Computed values

MoPt2-type VPt2 was studied in DFT-PBEsol, where its formation energy from the elements equals -0.57 eV atom⁻¹. In experiments on it, the formation enthalpy is -111.6 kJ/mol, or -0.3856 eV/atom (direct synthesis calorimetry at 1473 K). monoclinic Mg2CdC3N6 (C2/m) was studied in DFT (LDA), where its formation energy from the elements equals -0.68 eV atom⁻¹. cubic Zr4C3N (Pm-3m) was studied in MS2, where its formation energy from the elements equals -1.21 eV atom⁻¹. Within vdW-DF-cx, cubic intermetallic ScRhNiZn (F-43m) is found to have a formation energy from the elements of -0.60 eV atom⁻¹.